Calculated properties

## Magnéli phase V9O17, +0.75% biaxial strain parallel to (001)
r2SCAN meta-GGA results
lattice constant a: 5.447 Å
lattice constant b: 7.046 Å
lattice constant c: 14.43 Å
density: 4.678 g/cm³
strain normal to the (001) plane: -0.538 %
lab value: V9O17 (P-1): a = 5.422, b = 7.014, c = 14.525 Å (single crystal, single-crystal X-ray diffraction, on the paper's own axes)

## Ca2Ni2GaSn3 (space group Cm, No. 8), at 0.5 GPa
DFT (PBEsol) results
theoretical band gap: 0.00 eV

## CaFe2BiO6 (space group R3, No. 146), opposite spins on successive (0001) layers
r2SCAN meta-GGA results
density of states within about 0.2 eV of the Fermi level: 0.263 states/eV per atom
spin polarisation near the Fermi level: -93.19 %
largest spin moment on one atom: 3.923 μB
energy relative to the ferromagnetic start: 10.87 meV per Fe atom

## ordered Rb1.5Na0.5AuSb (space group Pm, No. 6)
DSH results
theoretical smallest direct gap: 1.679 eV

## K3In2Br5 (space group I4/mmm, No. 139)
PET-OMat-S (machine-learned potential) results
bulk modulus: 15 GPa

## PbMnMgF6 (space group P312, No. 149)
rSCAN results
net moment: 0.56 μB per atom

## Al (space group R-3m, No. 166)
DFT-LDA results
theoretical band gap: 0.00 eV
lab value: Al (Fm-3m): band gap = 0 eV (a metal, no gap)

## Ba2PdGa3 (space group Fmmm)
PET-OMat-S (machine-learned potential) results
shear modulus (Hill average): 11.88 GPa
Young's modulus (Hill average): 32.20 GPa
Poisson's ratio (Hill average): 0.355
longitudinal speed of sound in a polycrystal: 3.064 km/s
transverse speed of sound in a polycrystal: 1.451 km/s
elastic Debye temperature: 158.3 K